Computed values

With GFN1-xTB (tight binding), we obtain for CuPt-ordered InP₀.₅As₀.₅ (-2% (0001) biaxial strain) a volume of 27 Å³/atom.
When unstrained HfO2 (P21/c) is measured, the volume is 11.53 Å³/atom (diffraction). With DFT (PBE), we obtain for HfO2 (C2/m) (+0.8% biaxial strain in the (100) plane) a volume of 15 Å³/atom.
Measurements on Ta (Im-3m) find a volume of 18.01 Å³/atom (diffraction). Calculations on bcc tantalum with vdW-DF-cx yield a volume of 18 Å³/atom.
Experiment gives LiGaSe2 (Pna21) a volume of 22.98 Å³/atom (diffraction). With SevenNet-l3i5+D3(BJ) (machine-learned potential), we obtain for orthorhombic LiGaSe₂ (LGSe) (Pna2₁, #33) a volume of 23 Å³/atom.
Calculations on orthorhombic TiHf₂NbSi₄ (Pmmm, #47) with MACE-MPA-0 (machine-learned potential) yield a volume of 16 Å³/atom.
With PET-OMat-S (machine-learned potential), we obtain for RuFe6 (C2/m) (-1.5% uniaxial strain along [010]) a volume of 12 Å³/atom.
With DFT (PBEsol), we obtain for orthorhombic TaW (Cmme, #67) a volume of 17 Å³/atom.
Calculations on tetragonal RhCoAl₂ (P4/mmm, #123) with SevenNet-0 (machine-learned potential) yield a volume of 13 Å³/atom.
Measurements on Cs3CoBr5 (I4/mcm) find a volume of 37.39 Å³/atom (diffraction). With DFT-LDA, we obtain for Cs3CoBr5 (I4/mcm) a volume of 35 Å³/atom.
Calculations on LaMn4Al8 (I4/mmm) with DFT (PBE) yield a volume of 16 Å³/atom.
With DFT-LDA, we obtain for trigonal ordered Si₀.₅Ge₀.₅ (P3m1, #156) a volume of 21 Å³/atom.
Calculations on monoclinic MgCdZn₄O₆ (Cm, #8) with DFT (PBE) yield a volume of 13 Å³/atom.
Calculations on orthorhombic ordered Mg₀.₅Zn₀.₅O (Pmn2₁, #31) (uniaxial [001] strain of +3%) with MACE-MPA-0 (machine-learned potential) yield a volume of 12 Å³/atom.
With MS2, we obtain for tetragonal ordered Sn₀.₅Ge₀.₅Se₂ (I-4, #82) (+1.5% (001) biaxial strain) a volume of 31 Å³/atom.
With PW91, we obtain for orthorhombic VSnS₄ (Cmmm, #65) a volume of 21 Å³/atom.
With r2SCAN meta-GGA, we obtain for monoclinic ordered Hf₀.₅Zr₀.₅N (C2/m, #12) (ordered variant in R-3m) a volume of 12 Å³/atom.